Simulation summary

wurtzite HgTe [P63mc] by PBE (remark: doubtful) -> volume 36.9 Å³ per atom; vs lab value: HgTe (F-43m): volume 33.85 Å³/atom (diffraction)
Mg2GeSiO6 [Cc], +3.6% uniaxial strain along [010], other dimensions held by HSE06@PBE -> calculated E_g 5.39 eV
Re1 S2 Te2 W1 [P6̄m2] by vdW-DF-C09 -> electronic density of states near the Fermi level (within about 0.2 eV) 0.302 states/eV per atom
hafnium silicate [Ima2], under 3 GPa pressure by PBE (remark: doubtful) -> direction-averaged hole mass m_h (harmonic mean) 2.284 mₑ
T′-samarium cuprate [I4/mmm] by PBEsol -> magnetic moment 1.40 μB per atom
ordered Mg₀.₅Cd₀.₂₅Zn₀.₂₅Se [P4/mmm], (110)-plane biaxial strain: -2.25%, cell clamped out of plane by r2SCAN (remark: doubtful) -> electronic density of states near the Fermi level (within about 0.2 eV) 0.061 states/eV per atom
chalcopyrite copper aluminum diselenide [I4̄2d], (001) in-plane biaxial strain of +1.5% by PBEsol -> volume 21.6 Å³ per atom; vs lab value: unstrained CuAlSe2 (I-42d): volume 21.54 Å³/atom (diffraction)
beta-quartz silica, (0001) in-plane biaxial strain of +0.8% by non-SCC DFTB (tight binding) -> strain energy 0.714 meV/atom, mean biaxial stress (tension positive) 1.102 GPa
monoclinic hafnium oxide [P2₁/c], uniaxial strain ε = -3% along [001] by optB88-vdW -> effective mass of electrons 1.35 mₑ
Ga1 In1 S3 [R32] by r2SCAN+D3(BJ)-ATM -> volume 20.0 Å³ per atom
Rb2KAsF6 [Fm-3m], on the lattice of Rb2KInF6 by optB88-vdW (remark: doubtful) -> effective mass of electrons 1.27 mₑ
Eu2 Mn3 O5 [Immm] by PBE+U -> unit-cell edge length a 3.442 Å, lattice constant b 4.238 Å, lattice parameter c 19.23 Å
zinc-blende sodium chloride by r2SCAN (remark: doubtful: it includes the strain energy of another functional's geometry) -> total energy with respect to the NaCl-type structure 113.2 meV/atom
Sc2ZnO4 [R3m] by PBEsol -> effective mass of electrons 0.80 mₑ
tetragonal Tl-2201, (100) in-plane biaxial strain of +1.5% by PBEsol (remark: doubtful) -> electronic density of states near the Fermi level (within about 0.4 eV) 0.117 states/eV per atom
HoCoCd2Ga3 [P-4m2], +3% biaxial strain in the (001) plane, other dimensions held by MACE-MPA-0 (machine-learned potential) -> strain energy 17.08 meV/atom, mean biaxial stress (tension positive) 4.329 GPa
Cu1 O4 Tl2 V1 [P2₁] by PBE+U -> magnetic moment 0.00 μB per atom
Ag1 Cl2 Cu1 [P3m1], (0001) in-plane biaxial strain of +3.6% by GFN1-xTB (tight binding) -> volume 24.5 Å³ per atom
GeBi4Te7 [P-3m1] by r2SCAN -> calculated E_g 0.66 eV; vs lab value: band gap 0.22 eV (0 K)
epsilon-iron monosilicide [P2₁3], (001) in-plane biaxial strain of +1.6% by GW (G0W0 from PBEsol) -> calculated E_g^dir 0.211 eV; vs lab value: unstrained FeSi (cubic FeSi (B20), P213): smallest direct gap 0.07 eV (single crystal, 7 K, spectroscopic ellipsometry)
Hf2Au3Al3 [Amm2] by PBE (remark: doubtful: it includes the strain energy of another functional's geometry) -> formation energy per atom -0.46 eV atom⁻¹
barium disilicide [P6/mmm], under 1 GPa pressure by PBE (remark: without LO-TO splitting) -> highest phonon wavenumber at q = 0 (without LO–TO splitting) 419 1/cm; vs lab value: BaSi2 (orthorhombic, Pnma): highest zone-centre phonon 486 cm⁻¹ (film, Raman microscopy)
O5 W1 Zr1 [I4mm] by LDA -> calculated E_g^dir 1.304 eV
lead(II) oxide, 2D slab, biaxial strain ε_∥ = -1% by SevenNet-0 (machine-learned potential) -> strain energy 1.466 meV/atom, mean normal membrane stress (tension positive) -0.585 N/m